Computed values

Calculations on zinc-blende boron phosphide (-2% uniaxial strain along [110]) with PBE (remark: without LO-TO splitting) yield an ω_max(Γ) of 823 1/cm. Experiment gives unstrained BP (zinc blende, F-43m) a highest zone-centre phonon of 794 cm⁻¹ (300 K, Raman scattering).

With PBEsol, we obtain for Ga₂Al₃YN₆ (P3m1) (-3.6% biaxial strain in the (0001) plane) (remark: without LO-TO splitting) an ω_max(Γ) of 772 1/cm.